DFT results

B19 IrW (Pmma), biaxial ε∥ = -2.25%, (010) plane; r2SCAN; volume per atom 14.4 Å³/atom [measured: unstrained IrW (Pmma): volume = 14.78 Å³/atom (diffraction)]
chalcopyrite GaLiSe2; MACE-MPA-0+D3(BJ) (machine-learned potential); volume per atom 22.8 Å³/atom [measured: GaLiSe2 (Pna21): volume = 22.98 Å³/atom (diffraction)]
CsRbCd2As2 (P4mm); r2SCAN; volume per atom 31.0 Å³/atom
ordered SnS0.25Te0.75 (R-3m), +1% [11-20] uniaxial strain; r2SCAN; volume per atom 30.3 Å³/atom
hcp Zn, hcp (A3) input geometry; r2SCAN+D3(BJ); volume per atom 14.0 Å³/atom [measured: volume = 15.21 Å³/atom (diffraction)]
B2BaRh3 (P6/mmm); r2SCAN+SOC; volume per atom 14.1 Å³/atom
Na2O4PTl (I-42m); AM05; volume per atom 14.8 Å³/atom
AlTe (Fm-3m); r2SCAN; volume per atom 25.0 Å³/atom